DFT results

compound; symmetry; measured; method; calculated band gap [eV]
K2 O5 Zr2; #52; -; DD-RSH-CAM with spin-orbit coupling; 7.38
Cu2 Mo1 Se4; #121; -; an optimally tuned hybrid with spin-orbit coupling; 1.63
MgBe2Se3; Cmc21; -; DFT-HSE06; 4.38
Br4 K1 O1 Ta1; #5; -; DFT-HSE06; 3.29
Mg4Nb2O9; P-3c1; -; DD-r2SCANH with spin-orbit coupling; 6.46
stannite CuZn2GaSe4; -; -; an optimally tuned hybrid with spin-orbit coupling; 2.17
wurtzite ZnSe; #186; band gap = 2.8 eV (wurtzite); DD-RSH-CAM with spin-orbit coupling; 3.02
Al1 B1 Ba1 F2 O3; #190; optical gap = 7.52 eV (UV absorption edge); an optimally tuned hybrid with spin-orbit coupling; 10.32